compound	symmetry	case	method	remark	atomic volume [A^3/atom]	lab value
PbZrO3	P4mm	-	r2SCAN	-	14.6	PbZrO3 (Pbam): volume 14.25 Å³/atom (300 K, diffraction)
WMo3	C2/m	-1% biaxial strain in the (010) plane	PET-OMat-S (machine-learned potential)	-	15.7	-
zinc indium vanadium arsenide Zn2InVAs4	I-4	-	PET-OMAD-S (machine-learned potential)	-	23.3	-
CuAu-type As2GaIn	-	biaxially strained by +1% in the (001) plane	LDA	-	25.1	-
lanthanum tantalum oxide LaTaO4	Cmc2_1	-	PBE	-	14.1	volume 13.72 Å³/atom (diffraction)
Ga4S3Se5Tl4	P3m1	-	PBE+D3(BJ)	-	26.3	-
EuGeN2	P3m1	uniaxial strain ∥ [1-100]: +1.2%	MACE-MPA-0 (machine-learned potential)	doubtful: it relaxed to a cell whose proportions differ from the given one's by over 8%	16.1	-
ScBiAl2O6	P-3m1	-	r2SCAN	-	11.5	-
zincblende CdO	-	-	PBE	-	17.2	CdO (Fm-3m): volume 12.95 Å³/atom (diffraction)
B-α CsI3Sn	-	-	r²SCAN+SOC	-	48.7	CsI3Sn (Pnma): volume 43.59 Å³/atom (300 K, diffraction)
indium gallium selenide InGaSe2	R3m	-	PBE+D3	-	27.5	-
NbO8ScSi2	I-4m2	-	LAK	-	10.6	-
intermetallic Fe2CoNi	Fm-3m	under 3 GPa	EAM (force field)	-	11.2	-
AgNS2	Imm2	at 8 GPa	r²SCAN+D3(BJ)	-	14.9	-
GeO2	C222_1	-	PET-MAD-S 1.6+D3(BJ) (machine-learned potential)	-	15.7	GeO2 (P42/mnm): volume 9.26 Å³/atom (diffraction)
AgAlCl4	P-42c	-	PET-OMat-S (machine-learned potential)	-	32.0	-
cadmium zinc oxide CdZn3O4	P3m1	-	PET-OMat-S (machine-learned potential)	-	13.5	-
intermetallic Mg3Bi2	Pn-3m	-	MACE-MPA-0 (machine-learned potential)	-	32.7	-
niobium oxide Nb2O5	Cmmm	-	PBE	-	14.0	Nb2O5 (C2/c): volume 11.91 Å³/atom (diffraction)
platinum cobalt telluride PtCoTe2	R-3m	-	PBE	-	22.6	-
zirconium titanium silicide ZrTiSi2	Cmmm	-	r2SCAN	-	16.3	-
ZnCd2Hg3S3Te3	Cm	-	Stillinger-Weber (force field)	-	28.3	-
lead germanide PbGe	F-43m	-	PET-MAD-S 1.6 (machine-learned potential)	-	32.3	-
CdPbSeTe	P3m1	-	PBE	-	39.2	-